Calculated properties

| crystal | symmetry | case | measured | theory | result |
|---|---|---|---|---|---|
| ordered Hf0.4Zr0.6N | No. 71 | (010) surface plane, 6.8 Å thick layer | - | PBE | average DOS within approximately ±0.2 eV of the Fermi level 0.336 states/eV per atom |
| ordered GaTe0.5Se0.5 | No. 160 | - | GaTe0.5Se0.5 (alloy, monoclinic, C2/m): band gap 1.8 eV (nanostructure, photoluminescence) | HSE06@PBE | computed minimum direct band gap 0.740 eV |
| In6Sb2AsP3 | No. 157 | - | - | PBE | longitudinal acoustic velocity (polycrystalline average) 3.959 km/s; transverse elastic wave velocity in the polycrystal 2.171 km/s; Debye temperature (elastic) 231.6 K |
| Si4C2SnGe | No. 6 | - | - | PBE+D3(BJ) | heat of formation 0.32 eV atom⁻¹ |